First-principles data

Formula & Symmetry & Case & Theory & Remark & Result & measured \\
\hline
MnAl & Pm-3m & - & r2SCAN meta-GGA & - & V/N 14.0 Å3/atom & - \\
Br₆MgSn₂ & C2/m & - & rev-vdW-DF2 & - & minimum optical phonon frequency ω_min at the Γ point (imaginary modes negative) 34.13 cm-1 & - \\
BaGePt₃ & I4mm & lattice parameters set to BaAu₃Ge values & DFT (PBEsol) & - & average DOS within approximately ±0.2 eV of the Fermi level 0.630 states/eV per atom & - \\
Al₅As₃B₃Sb₅ & R3m & - & PET-MAD-S 1.6 (machine-learned potential) & - & formation energy from the elements 0.02 eV/atom & - \\
P (elemental phosphorus) & Pa3̄ & at a pressure of 3 GPa & r2SCAN+D3(BJ) & - & V/N 13.7 Å3/atom & P (Cmce) at ambient pressure: volume 19.03 Å³/atom (293 K, diffraction) \\
MgOPb₃ & Pm3̄m & - & DFT (PBEsol) & doubtful & average DOS within approximately ±0.2 eV of the Fermi level 0.412 states/eV per atom & - \\
HfPbO4 & Cmmm & - & HSE06 hybrid DFT & - & bulk modulus 193 GPa & - \\
FeHf₅Zn₄ & P4/mmm & - & r2SCAN meta-GGA & - & V/N 17.3 Å3/atom & - \\